Simulation summary

ZrZnBi2 [No. 36] by r²SCAN+rVV10 => volume 24 Å³/atom
Ba3Mo2As4 [No. 12] by DFT (r2SCAN) => volume 29 Å³/atom
LaCuO3 [No. 227] by r²SCAN+U => volume 13 Å³/atom; vs measured: LaCuO3 (P4/mmm): volume = 11.59 Å³/atom (diffraction)
Cr2ReO6 [No. 136] by DFT (r2SCAN) => volume 10 Å³/atom; vs measured: volume = 10.22 Å³/atom (diffraction)
ScAgC [I4mm], no spin by DFT (r2SCAN) => volume 15 Å³/atom
AuGe2O3(BO3) [No. 52] by DFT (r2SCAN) => volume 16 Å³/atom
Ca2GaSnN3 [Cmc21] by DFT (r2SCAN) => volume 15 Å³/atom
molybdenum phosphide [No. 62] by DFT (r2SCAN) => volume 15 Å³/atom; vs measured: MoP (P-6m2): volume = 14.35 Å³/atom (diffraction)
Y3InN4 [Pmn21] by DFT (r2SCAN) => volume 15 Å³/atom
V4ZnSi3 [No. 139] by DFT (r2SCAN) => volume 13 Å³/atom
Ni2Ir2S5 [No. 194] by r²SCAN+rVV10 => volume 16 Å³/atom
Nb5B3 [No. 140] by DFT (r2SCAN) => volume 13 Å³/atom
Co2CuGe3 [No. 193] by DFT (r2SCAN) => volume 14 Å³/atom
Pt4Ge5 [Pnma] by DFT (r2SCAN) => volume 17 Å³/atom
Fe3CoB2 [No. 65] by revTPSS => volume 9 Å³/atom
MgZn3Se4 [No. 31] by DFT (r2SCAN) => volume 24 Å³/atom